Simulation summary

the potassium palladium selenide K2PdSe2 (space group Immm) was studied in r²SCAN+rVV10, where its lowest optical vibration at Γ equals 66 cm⁻¹ and its highest vibration at Γ, with the longitudinal shift equals 248 cm⁻¹.
wurtzite ZnO (space group P63mc) was studied in r²SCAN, of the electrons alone, at long wavelengths, where its birefringence equals 0.015 and its refractive index equals 2.087. Measurements on it find a size of the birefringence of 0.016 (zincite, at 589 nm, natural crystal, 99.63% ZnO) and a refractive index of 2.008 (zincite, at 589 nm).
Within r2SCAN, the gadolinium neptunium oxide Gd2NpO6 (space group Immm) (remark: the magnetic order is undecided) is found to have a largest atomic moment of 6.86 μB, a magnetisation of 1.51 T and a lead of parallel spins over the best other order of 0.0 meV per magnetic atom.
the gadolinium cobalt boride GdCo2B6 (space group Immm) was studied in r2SCAN, where its lead of parallel spins over the best other order equals -4 meV per magnetic atom.
Within r2SCAN, the lithium magnesium gold germanide LiMg3Au4Ge4 (space group P-43m) is found to have a theoretical band gap of 0.0 eV.
Within r²SCAN+U, layered LCO (space group R-3m) (remark: without LO-TO splitting) is found to have a highest zone-center phonon of 616 cm⁻¹. As measured, it has a highest zone-centre phonon of 595 cm⁻¹ (rhombohedral layered, Raman spectroscopy).
Within PBEsol, Ba2Pt4Sb2S (space group P-3m1) (wavelength: 633, thickness: 10) is found to have a yellowness b* of 12, a chroma C* of 12, a share of sunlight that a flat surface absorbs of 50 %, a transmittance of daylight through a film 10 nm thick of 43 %, a width of the hyperbolic range of photon energy of 0.23 eV and a contrast of the reflectance between polarisations at 633 nm of 11 points.
Within r2SCAN, Mg2Zr2C (space group P-3m1) is found to have a magnetic moment of 0.0 μB per atom.